DFT results

DFT-PBEsol gives Ba substituting for Rb in Mo3RbTe3 [#176] (1 out of 4) a maximum site-projected spin moment of 0.071 Bohr magnetons. r2SCAN+rVV10 gives Li substituting for Zn in ZnK4AsP [#160] (1 out of 4) a maximum site-projected spin moment of 0.167 Bohr magnetons. DFT-r2SCAN gives a neutral P antisite on the Al site (next to 4 P) in Al5GaAsP5 [#25] (24-atom supercell) a maximum site-projected spin moment of 0.009 Bohr magnetons. HSE03 predicts that a 2D slab of brucite-type H2FeO2 (number of layers: 2) has a maximum site-projected spin moment of 3.688 Bohr magnetons. LAK gives MnSe2O6 [#14] a maximum site-projected spin moment of 2.889 Bohr magnetons. PBE+U predicts that a 2D slab of CrI2 (chromium(II) iodide) [#36] (number of layers: 2) has a maximum site-projected spin moment of 3.808 Bohr magnetons. DFT-PBEsol predicts that NiVSi(1 1 0) surface [#216] (thickness t = 5.7 Å) has a maximum site-projected spin moment of 0.385 Bohr magnetons. DFT-PBEsol gives Al substituting for Ge (site 1 of 2) in ZrHfGe2O8 [#119] (1 out of 6) a maximum site-projected spin moment of 0.117 Bohr magnetons. DFT-PBE gives a neutral Mg monovacancy (site 3 of 3) in ZnMg3F8 [#47] (36-atom supercell) a maximum site-projected spin moment of 0.275 Bohr magnetons. DFT-PBEsol predicts that V2ZrHfS8 [#1] has a maximum site-projected spin moment of 1.107 Bohr magnetons and a mixing energy relative to HfVS4 and ZrVS4 in the Pc structure of 0.207 meV atom⁻¹. DFT-PBE predicts that a neutral O self-interstitial in NiMn2O3 [#164] (48-atom supercell) (remark: doubtful) has a maximum site-projected spin moment of 3.891 Bohr magnetons. DFT-r2SCAN gives WMoCuLi2O8 [#1] a maximum site-projected spin moment of 0.680 Bohr magnetons. DFT-PBEsol predicts that SnRuBa2O6 [#123] (remark: doubtful) has a maximum site-projected spin moment of 0.177 Bohr magnetons. DFT-PBEsol gives cubic GaV4S8(0 0 1) surface (thickness t = 4.8 Å) a maximum site-projected spin moment of 0.681 Bohr magnetons. revTPSS predicts that Ti2SrB2O7 [#155] has a maximum site-projected spin moment of 0.893 Bohr magnetons. PBE0 gives a (0 0 1) slab of FeSiO3 (ferrous metasilicate) [#15] (thickness t = 7.5 Å) a maximum site-projected spin moment of 3.505 Bohr magnetons. DFT-r2SCAN predicts that perovskite calcium manganite(1 0 0) surface [#62] (thickness t = 8.0 Å) (remark: not the ground state) has a maximum site-projected spin moment of 2.852 Bohr magnetons. DFT-r2SCAN gives VTiHf2O8 [#10] a maximum site-projected spin moment of 0.823 Bohr magnetons. DFT-PBEsol predicts that L12 Ni3Cu has a maximum site-projected spin moment of 0.514 Bohr magnetons. DFT (LDA) gives Cr2F5 [C2/c] a maximum site-projected spin moment of 2.846 Bohr magnetons. In experiments on it, the ordered moment is 3.59 μB (for Cr, the larger of two sites', assigned to Cr²⁺, at 2 K, by neutron diffraction, on a powder). DFT-HSE06 predicts that FeNi3B4 [Pm] has a maximum site-projected spin moment of 2.241 Bohr magnetons. DFT-PBE gives double perovskite RuLa2LiO6(0 1 0) surface (thickness t = 11.6 Å) (remark: not the ground state) a maximum site-projected spin moment of 1.457 Bohr magnetons. RPBE predicts that Pb substituting for Li in RbLiO [P63/mmc] (1 in 8) has a maximum site-projected spin moment of 0.065 Bohr magnetons. DFT-HSE06 predicts that a (11-20) slab of CuCrS2 (copper chromium disulfide) [#160] (thickness t = 3.5 Å) has a maximum site-projected spin moment of 3.292 Bohr magnetons.